crystal; symmetry; case; lab value; method; remark; result
Ta₂Fe₂Ir₃Rh; Fmmm; -; -; GGA-PBEsol; -; volume 13.8 Å³/atom
Ga₂MoWO₈F₂; P4̄m2; -; -; PET-OMat-S (machine-learned potential); -; bulk modulus 79 GPa
AgNi3Al4; Cmmm; -; -; HSE; -; "density of states within about 0.2 eV of the Fermi level 0.243 states/eV per atom; shear modulus (Hill average) 66.45 GPa; Young's modulus (Hill average) 173.7 GPa; Poisson's ratio (Hill average) 0.307; longitudinal speed of sound in a polycrystal 6.136 km/s; transverse speed of sound in a polycrystal 3.238 km/s"
Cs₂TlInTe₂; Pm; m/n superlattice, m = 1, n = 1; -; SevenNet-0 (machine-learned potential); doubtful: it relaxed to a cell whose proportions differ from the given one's by over 8%; bulk modulus 11 GPa
BeHgS₂; Pmc2₁; -; -; HSE; -; volume 19.3 Å³/atom
VAu₅; P2/m; (001) in-plane biaxial strain of +1.5%; -; GGA-PBEsol; -; net magnetic moment 0.00 μB/atom
AlGaS₂Te; Cc; -; -; r²SCAN; -; mean distance from Al to its 4 nearest neighbours 2.366 Å
TeAsCl; P63mc; +2.4% uniaxial strain along [1-100]; -; rVV10; -; "energy relative to the unstrained cell 2.732 meV/atom; uniaxial stress, positive in tension 1.315 GPa"
ordered Mg₀.₂Cd₀.₈O; I4̄; -1.5% uniaxial deformation along [001]; -; GGA-PBEsol; -; "energy relative to the unstrained cell 0.285 meV/atom; uniaxial stress, positive in tension -0.387 GPa"
MgHg₂Zn₂Te₅; R3m; -; -; LDA; -; volume 30.3 Å³/atom
FePd3; I4/mmm; -; FePd3 (phase not stated): ordered moment 3 μB (for Fe); LDA; -; "density of states within about 0.2 eV of the Fermi level 0.854 states/eV per atom; mean Fermi velocity 2.747 10⁵ m/s; spin polarisation near the Fermi level -43.67 %; largest spin moment on one atom 3.137 μB"
Y2PdRh; P4/mmm; -; -; r²SCAN; -; phonon-limited resistivity at 300 K 10.8 μΩ cm
Ta₂W₂CN₃; P3m1; -; -; SCAN; -; volume 10.5 Å³/atom
InFeF6; P-1; -; -; r2SCANh; -; theoretical band gap 4.19 eV
Se₂F; C2/m; -; -; LDA; -; theoretical band gap 0.00 eV
magnesium oxide; R3m; with the lattice vectors of ZnO; unstrained MgO (Fm-3m): band gap 7.8 eV (direct); HSEsol; -; theoretical band gap 5.33 eV
SrMg₂P₂; P3̄m1; +1.6% uniaxial deformation along [0001]; -; HSE; -; theoretical band gap 2.14 eV
MoVIr₂; P4/mmm; -; -; r²SCAN; -; volume 14.2 Å³/atom
TiNbVN3; Cm; -; -; LDA; -; density of states within about 0.2 eV of the Fermi level 0.585 states/eV per atom
Ga₃AlSb₃As; Pm; -; -; r²SCAN; -; volume 27.5 Å³/atom
ScInSb₂Se₆; R3m; -; -; LDA; without LO-TO splitting; highest zone-center phonon frequency 264 cm-1
Cu₂Pt₃; P3̄m1; -; -; EAM (force field); -; bulk modulus 204 GPa
Rb2AuCuSe2; C2/m; on the lattice of Rb2AuCuTe2; -; GGA-PBEsol; without LO-TO splitting; highest zone-center phonon frequency 305 cm-1
AlB₂PAs₂; Imm2; -; -; WC; -; mean electron effective mass 0.34 m_e
MnFe2Hf3Sb6; P-31m; -; -; GGA-PBEsol; -; "density of states within about 0.4 eV of the Fermi level 0.648 states/eV per atom; shear modulus (Hill average) 66.67 GPa; Young's modulus (Hill average) 170.1 GPa; highest zone-centre vibration of the computed cell 269.0 cm⁻¹; energy of mixing from MnHfSb2 and FeHfSb2 in the P-3m1 structure 13.92 meV/atom; Poisson's ratio (Hill average) 0.275"
Lu₂Mn₃NiSn₄; C222; with the lattice vectors of Lu₂Mn₃NiGe₄; -; MACE-MPA-0 (machine-learned potential); without LO-TO splitting; highest zone-center phonon frequency 359 cm-1
CaZnGa2Al; I-4m2; +1.5% biaxial strain in the (001) plane; -; GGA-PBEsol; -; "density of states within about 0.2 eV of the Fermi level 0.223 states/eV per atom; energy relative to the unstrained cell 3.373 meV/atom; mean in-plane stress, positive in tension 1.914 GPa"
LiZnGe; F4̄3m; -; LiZnGe (P-6m2): volume 16.49 Å³/atom (diffraction); HSE; -; volume 16.6 Å³/atom
rhombohedral europium oxyfluoride; -; -; -; MACE-MPA-0 (machine-learned potential); -; volume 14.6 Å³/atom
SrCo₂CuO₄; P4/mmm; -; -; PBEsol+SOC; doubtful: the cell and its end members may not have kept one structure; energy of mixing from SrCu3O4 and SrCo3O4 in the P4/mmm structure 24.06 meV/atom
Zr₂NbVW₂; C2/m; -; -; r2SCAN+SOC; doubtful: it includes the strain energy of another functional's geometry; energy of mixing from ZrNbW and ZrVW in the Imma structure 6.752 meV/atom
MgCu₂GeSe₄; I4̄2m; -3% uniaxial deformation along [001]; -; PET-OMat-S (machine-learned potential); -; volume 23.1 Å³/atom